Simulation summary

[GGA-PBEsol] titanium indium aluminum carbide Ti6InAlC2 (space group P4/mmm) (remark: without LO-TO splitting): top optical phonon = 687 cm⁻¹
[rigid-ion Morse (force field)] rhombohedral barium titanium oxide (space group R3m) (remark: doubtful; without LO-TO splitting): top optical phonon = 644 cm⁻¹ [observed: highest zone-centre phonon = 522 cm⁻¹ (single crystal, Raman scattering)]
[PET-OMAD-S (machine-learned potential)] Sn3Ge3Si2 (space group Pmm2) (remark: without LO-TO splitting): top optical phonon = 347 cm⁻¹
[WC] LiAlS2 (space group P3m1), +3% biaxial strain in the (0001) plane, other dimensions held (remark: without LO-TO splitting): top optical phonon = 546 cm⁻¹
[GGA-PBEsol] lead zirconium oxide (PbZrO3) (space group P4mm), +1% biaxial strain in the (001) plane (remark: without LO-TO splitting): top optical phonon = 548 cm⁻¹
[MACE-MPA-0 (machine-learned potential)] intermetallic TiAu2 (space group I4/mmm), +1.6% biaxial strain in the (001) plane (remark: without LO-TO splitting): top optical phonon = 198 cm⁻¹
[SevenNet-0 (machine-learned potential)] CuRhAl (space group Pmmm) (remark: without LO-TO splitting): top optical phonon = 361 cm⁻¹
[LDA] In2AlP2Sb (space group I-4m2) (remark: without LO-TO splitting): top optical phonon = 390 cm⁻¹
[r²SCAN] Al3As2Sb (space group I-4m2), -1% biaxial strain in the (001) plane (remark: without LO-TO splitting): top optical phonon = 380 cm⁻¹
[GFN1-xTB (tight binding)] Ge4SnC3 (space group P3m1) (remark: without LO-TO splitting): top optical phonon = 864 cm⁻¹
[PET-OMat-S (machine-learned potential)] intermetallic Ru2RhNi (space group P3m1) (remark: without LO-TO splitting): top optical phonon = 272 cm⁻¹
[GGA-PBEsol] rock-salt zirconium mononitride (space group Fm-3m) (remark: without LO-TO splitting): top optical phonon = 503 cm⁻¹
[GGA-PBEsol] barium dihydride (BaH2) (space group Pnma) (remark: without LO-TO splitting): top optical phonon = 969 cm⁻¹
[GGA-PBE] wurtzite InN (space group P63mc), -1.2% biaxial strain in the (0001) plane (remark: without LO-TO splitting): top optical phonon = 551 cm⁻¹ [observed: InN (F-43m): highest zone-centre phonon = 457 cm⁻¹ (film, Raman scattering)]
[MACE-MPA-0 (machine-learned potential)] niobium aluminum nitride NbAlN2 (space group P-3m1), -2.4% biaxial strain in the (0001) plane (remark: without LO-TO splitting): top optical phonon = 694 cm⁻¹
[PET-OMat-S (machine-learned potential)] RuAsSb (space group Pmn21) (remark: without LO-TO splitting): top optical phonon = 267 cm⁻¹
[MACE-MPA-0 (machine-learned potential)] barium yttrium cobalt oxide Ba2YCo4O8 (space group Cmmm) (remark: without LO-TO splitting): top optical phonon = 504 cm⁻¹
[GGA-PBEsol] Cs2AgBiBr6 (space group Fm-3m) (remark: without LO-TO splitting): top optical phonon = 175 cm⁻¹ [observed: highest zone-centre phonon = 175 cm⁻¹ (single crystal, Raman spectroscopy at 532 nm)]
[PET-OMat-S (machine-learned potential)] intermetallic Ni2In3 (space group P-3m1), +1% biaxial strain in the (0001) plane (remark: without LO-TO splitting): top optical phonon = 213 cm⁻¹
[r2SCAN+rVV10] hafnium zirconium selenide Hf2ZrSe6 (space group P-31m) (remark: without LO-TO splitting): top optical phonon = 234 cm⁻¹
[PET-OMat-S (machine-learned potential)] SnSi4CGe4 (space group R3m) (remark: without LO-TO splitting): top optical phonon = 717 cm⁻¹
[GGA-PBEsol] YTaO4 (space group I-4m2) (remark: without LO-TO splitting): top optical phonon = 708 cm⁻¹ [observed: YTaO4 (C2/c): highest zone-centre phonon = 825 cm⁻¹ (powder, Raman at room temperature)]
[PET-MAD-S 1.6 (machine-learned potential)] Pb3SSe2 (space group P-3m1) (remark: without LO-TO splitting): top optical phonon = 195 cm⁻¹
[SevenNet-l3i5 (machine-learned potential)] cesium lanthanum iridium oxide CsLaIrO4 (space group I4mm) (remark: without LO-TO splitting): top optical phonon = 554 cm⁻¹
[PET-OMAD-S+D3(BJ) (machine-learned potential)] indium gallium antimonide InGaSb2 (space group P3m1) (remark: without LO-TO splitting): top optical phonon = 212 cm⁻¹
[MACE-MPA-0 (machine-learned potential)] Ca5OS4 (space group I4/mmm) (remark: without LO-TO splitting): top optical phonon = 407 cm⁻¹
[GGA-PBEsol] LISe (LiInSe2) (space group P3m1) (remark: without LO-TO splitting): top optical phonon = 400 cm⁻¹
[r²SCAN] Ga4P3As (space group Amm2), at 3 GPa (remark: without LO-TO splitting): top optical phonon = 379 cm⁻¹
[GGA-PBE] B3 zinc(II) oxide (remark: without LO-TO splitting): top optical phonon = 362 cm⁻¹ [observed: ZnO (P63mc): highest zone-centre phonon = 551.7 cm⁻¹ (single crystal, 10 K, inelastic neutron scattering)]
[LDA] WMoO4 (space group P-6m2), -0.5% uniaxial strain along [1-100] (remark: without LO-TO splitting): top optical phonon = 749 cm⁻¹
[PBE+D3(BJ)] trigonal elemental selenium, +2% biaxial strain in the (0001) plane, other dimensions held (remark: without LO-TO splitting): top optical phonon = 204 cm⁻¹ [observed: unstrained Se (trigonal, P3121): highest zone-centre phonon = 233 cm⁻¹ (vibrational spectroscopy)]
[SevenNet-l3i5+D3(BJ) (machine-learned potential)] ZnTlScO4 (space group R3m) (remark: without LO-TO splitting): top optical phonon = 582 cm⁻¹